First-principles data

We ran r2SCAN on CaTiN2 (P4/nmm) and found that its electronic permittivity by r2SCAN is 7.41.
We ran HSE06 on BaSrZnP2 (Cmc21) and found that its calculated least direct gap is 1.49 eV.
When Ag6Zn7 (I4/mmm) is calculated with r2SCAN, the net magnetic moment is 0.00 μB per atom.
We ran HSE06 on Bi3GaO6 (Cmc21) and found that its formation energy is -1.27 eV per atom.
We ran r²SCAN+rVV10 on the (22-1) surface of Cd2Sb2AsI (C2/c) and found that its surface energy is 0.52 J/m².
We ran r2SCAN on CaBe2N2 (I4/mcm) and found that its field gradient Vzz at N is 2.52 10²¹ V/m², its asymmetry η of the gradient at N is 0.12 and its quadrupole coupling of ¹⁴N is 1.247 MHz.
When MgBeSi2P4(1 0 2) surface (I-4) is calculated with r2SCAN, the surface energy is 0.98 J/m².
When Sr2Mg2Sb3 (C2/m) is calculated with r²SCAN+rVV10, the formation energy is -0.98 eV per atom.
We ran r2SCAN on Zn2Al2S5(3 0 -1) surface (C2) and found that its surface energy is 0.62 J/m².
When Cr3B4 (Immm) (spin polarisation off) is calculated with r2SCAN, the bulk modulus is 315 GPa.
When Fe2Pt3Al(1 3 1) surface (Cmmm) is calculated with r2SCAN, the surface energy is 1.93 J/m².
We ran r²SCAN, with independent particles on dinickel boride (Pnma) and found that its film's extinction coefficient k at 365 nm is 2.70 and its film's refractive index n at 365 nm is 2.34.
In the lab, Sc3In (P63/mmc) shows a density of 4.38 g/cm³ (hexagonal). We ran r²SCAN+rVV10 on hexagonal Sc3In (P63/mmc) and found that its density is 4.52 g/cm³, its energy above competing phases is -25 meV/atom, its cohesive energy is 4.20 eV/atom and its states at Fermi level is 0.76 per eV per atom.
We ran Meep, on r²SCAN on GdAg2In (Fm-3m) and found that its wire-grid extinction ratio at 193 nm is 11.2 dB and its wire-grid transmittance at 193 nm is 25 %.
When K2Nb3Cl9 (C2/m) is calculated with r²SCAN+rVV10, the volume is 24.8 Å³ per atom.
When ZrAl3-type Pd3In(0 0 1) surface (I4/mmm) is calculated with r2SCAN, the surface energy is 1.59 J/m².
When Cu2HgSiTe2S2 (C2) is calculated with r²SCAN+rVV10, the lattice thermal conductivity along a at 300 K by the Boltzmann equation in r2SCAN is 1.32 W/(m K), the lattice thermal conductivity along b at 300 K by the Boltzmann equation in r2SCAN is 1.54 W/(m K), the lattice thermal conductivity along c at 300 K by the Boltzmann equation in r2SCAN is 1.70 W/(m K), the free path beyond which half of the heat is carried at 300 K by the Boltzmann equation in r2SCAN is 64.2 nm, the mean lattice thermal conductivity with one isotope of each element at 300 K by the Boltzmann equation in r2SCAN is 1.48 W/(m K) and the share of the heat-carrying phonons' scattering that is by four-phonon collisions at 300 K by the Boltzmann equation in r2SCAN is 24.9 %.
When Sc4GeTe3 (Cmmm) is calculated with r2SCAN, the shear modulus is 43 GPa and the Young's modulus is 106 GPa.
We ran r²SCAN+U with independent particles and r²SCAN+U's gap on Y2FeCrO6 (P21/c) (gap: own, wavelength: 589, thickness: 500) and found that its spread of the onset of absorption between polarisations is 0.13 eV, its absorption coefficient at 589 nm is 0.77 per μm, its limiting solar efficiency of a film 500 nm thick is 18.8 % and its electronic permittivity by independent particles is 5.21.
We ran r2SCAN on Sc2Cu2P3 (C2/m) and found that its net magnetic moment is 0.00 μB per atom.
When ZrMn6Ge6 (P6/mmm) is measured, the ordered moment is 2.06 μB (for Mn, 300 K, neutron powder diffraction). We ran r2SCAN on ZrMn6Ge6 (P6/mmm) and found that its largest atomic moment is 2.44 μB, its magnetisation is 0.00 T, its size of the spin polarisation at Fermi level is 0.00 % and its lead of parallel spins over the best other order is -11 meV per magnetic atom.
We ran HSE06 on wurtzite-derived Mg2SbN3 (Cmc21) and found that its lattice thermal conductivity in its best direction at 300 K by the Boltzmann equation in HSE06 is 48.22 W/(m K).
We ran r2SCAN on MgHg2Te3 (Cc) and found that its shear modulus is 14 GPa and its Young's modulus is 37 GPa.
When Cs2LiTmCl6 (Fm-3m) is calculated with r2SCAN (remark: 4f moments left out), the net magnetic moment is 0.00 μB per atom.
We ran HSE06 with spin-orbit coupling where it matters, at 300 K on thallous chloroplatinate (Fm-3m) and found that its density-of-states mass of the electrons in HSE06 is 1.27 mₑ.
We ran r2SCAN on CaZnGe (P63/mmc) and found that its volume is 21.6 Å³ per atom.
We ran r2SCAN on Sc2O (P-3m1) and found that its volume is 15.4 Å³ per atom.
When indium tellurate (P321) is calculated with r2SCAN, the shear modulus is 68 GPa and the Young's modulus is 180 GPa.
We ran r²SCAN+rVV10, for the best-conducting or the mean polarisation on Sc5P3 (P63/mcm) (wavelength: 520, thickness: 10) (remark: above a zero of ε1 at 1.03 eV that is too damped to count) and found that its energy of the lowest plasmon for the best-conducting or the mean polarisation is 17.25 eV.
When Mg2ZnTe3 (Cc) is calculated with r²SCAN+rVV10, the density is 4.35 g/cm³, the energy above competing phases is 14 meV/atom and the cohesive energy is 2.99 eV/atom.
When La4Zn2O (I4/mmm) is calculated with isotropic Eliashberg theory in r²SCAN, the superconducting temperature by isotropic Eliashberg theory in r2SCAN, with any correction for spin-orbit coupling is 0.0 K.
In experiments on SrMoO4 (I41/a), the thermal conductivity is 4.16 W/(m K) (along c, 295 K, quoted from Flournoy and Brixner 1965). When tetragonal strontium molybdate(VI) is calculated with Boltzmann equation in r²SCAN, the share of the lattice thermal conductivity that is tunnelling between modes at 300 K by the Boltzmann equation in r2SCAN is 7.45 %, the ratio of the best direction's lattice thermal conductivity to the worst's at 300 K by the Boltzmann equation in r2SCAN is 1.17, the lattice thermal conductivity in its worst direction at 300 K by the Boltzmann equation in r2SCAN is 3.32 W/(m K), the mean width of the phonons, as a share of their frequency, at 300 K by the Boltzmann equation in r2SCAN is 2.13 % and the mean lattice thermal conductivity in r2SCAN at 300 K is 3.7 W/(m K).